DFT results

1. aluminium telluride (Al₂Te₃) (I4₁md, no. 109), [110] axis strained by +3.6%, remaining dimensions unchanged: DFT-r2SCAN calculated band gap 2.11 eV; vs measured: unstrained Al2Te3 (phase not stated): band gap 2.5 eV
2. Co2Pd3Fe4 (C2/m): PET-OMat-S (machine-learned potential) formation energy 0.02 eV per atom
3. kotulskite (palladium monotelluride): HSE12 calculated band gap 0.00 eV; vs measured: band gap 0 eV (a metal, no gap)
4. ordered Ta₀.₄Nb₀.₆ (I4/mmm, no. 139): mBEEF volume 17.4 Å³ per atom
5. selenium(IV) oxide (SeO₂) (P2₁2₁2₁, no. 19), at 1 GPa: r2SCAN+D3(BJ) calculated smallest direct gap 3.850 eV
6. tungsten ruthenium cobalt silicide WRu₃CoSi₅ (P4mm, no. 99): DFT-PBEsol density of states within about 0.2 eV of the Fermi level 0.476 states/eV per atom
7. gupeiite (triiron silicide), under uniaxial strain of -3% in the [111] direction: DFT-r2SCAN (remark: doubtful) energy relative to the unstrained cell 10.24 meV/atom, uniaxial stress, positive in tension -11.03 GPa
8. intermetallic Y₄FeRuCo₂ (Pm, no. 6), +0.75% equibiaxial strain in (010): DFT-PBEsol density of states within about 0.2 eV of the Fermi level 0.988 states/eV per atom, spin polarisation near the Fermi level -32.94 %, largest spin moment on one atom 1.306 μB, energy relative to the unstrained cell 0.951 meV/atom, mean in-plane stress, positive in tension 0.962 GPa
9. In4SiS4 (Cc), -1% uniaxial strain along [010]: DFT-PBEsol longest distance from In to its first shell of neighbours 3.674 Å, mean transverse strain 0.414 %
10. Ba2TlVO6 (R-3): DFT-HSE06 (remark: doubtful: the cell is unstable against strain in DFT) elastic constant C44 68.52 GPa, Poisson's ratio (Hill average) 0.297, longitudinal speed of sound in a polycrystal 5.665 km/s, transverse speed of sound in a polycrystal 3.042 km/s, elastic Debye temperature 421.9 K
11. Sc8TeSe3 (I4mm): DFT-r2SCAN density 4.314 g/cm³, mean distance to the nearest neighbour 2.769 Å, lattice constant a 5.444 Å, lattice constant c 18.81 Å, mean distance from the Se site to its 6 nearest neighbours 2.841 Å
12. nickel gallium germanide Ni₄GaGe₃ (R3, no. 146): SevenNet-l3i5 (machine-learned potential) volume 12.9 Å³ per atom
13. strontium platinum silver arsenide Sr₂Pt₄AgAs₃ (P4̄m2, no. 115): DFT-PBEsol (remark: doubtful) density of states within about 0.2 eV of the Fermi level 0.482 states/eV per atom
14. C₁₀H₆O₆ (C2/c, no. 15), at 6 GPa: PET-OMAD-S+D3(BJ) (machine-learned potential) lowest optical phonon at the zone centre (negative if imaginary) 86.99 cm⁻¹
15. intermetallic Sr₂PtAl (R3m, no. 160): vdW-DF-cx (remark: doubtful: it includes the strain energy of another functional's geometry) formation energy -0.64 eV per atom
16. Zr4Ti2MoBi (Amm2): HSE12s density of states within about 0.2 eV of the Fermi level 0.523 states/eV per atom